Computed values

We ran r2SCAN+rVV10 on Ni3In (space group P63/mmc) (-2.4% uniaxial strain along [1-100]) and found that its average volume per atom is 12.4 Å³ per atom.

We ran PET-MAD-S 1.6 (machine-learned potential) on Hg2SnGeAs4 (space group I-42m) and found that its average volume per atom is 27.0 Å³ per atom.

We ran r²SCAN on tetragonal BaLu2Ag3 (space group P4/mmm, no. 123) and found that its average volume per atom is 25.3 Å³ per atom.

When ScSeCl (space group P63mc) is calculated with r2SCAN+D3(BJ)-ATM, the average volume per atom is 25.0 Å³ per atom.

We ran AM05 on orthorhombic Ti2Ru2C3N (space group Cmmm, no. 65) and found that its average volume per atom is 9.9 Å³ per atom.

We ran r²SCAN on KRbTl2O2 (space group Cm) and found that its average volume per atom is 24.7 Å³ per atom.

When LuRhF6 (space group R-3) is calculated with r²SCAN, the average volume per atom is 14.3 Å³ per atom.

We ran r2SCAN+rVV10 on monoclinic MgFe2O3 (space group C2/m, no. 12) (remark: not the ground state) and found that its average volume per atom is 9.6 Å³ per atom.

When tetragonal RuPt (space group P4/mmm, no. 123) is calculated with r2SCAN+rVV10, the average volume per atom is 14.3 Å³ per atom.

When monoclinic POFCl2 (space group P2_1/c, no. 14) (at 6 gigapascals) is calculated with HSE06+D3(BJ), the average volume per atom is 16.3 Å³ per atom.

We ran HSE06 on hexagonal Zr4InSnN2 (space group P-6m2, no. 187) and found that its average volume per atom is 17.2 Å³ per atom.

Experiment gives SrAu2Si2 (I4/mmm) a volume of 19.36 Å³/atom (diffraction). When tetragonal SrAu2Si2 (space group I4/mmm, no. 139) is calculated with PBEsol, the average volume per atom is 19.4 Å³ per atom.

We ran MACE-MPA-0 (machine-learned potential) on tetragonal LaPdGa3 (space group I4mm, no. 107) and found that its average volume per atom is 20.5 Å³ per atom.

We ran r²SCAN on trigonal LiIrS2 (space group P-3m1, no. 164) and found that its average volume per atom is 15.9 Å³ per atom.

When MgCd2SeSTe (space group Cm) is calculated with r²SCAN, the average volume per atom is 28.8 Å³ per atom.

We ran HSE06 on rhombohedral NaAlS2 (space group R-3m, no. 166) and found that its average volume per atom is 21.3 Å³ per atom.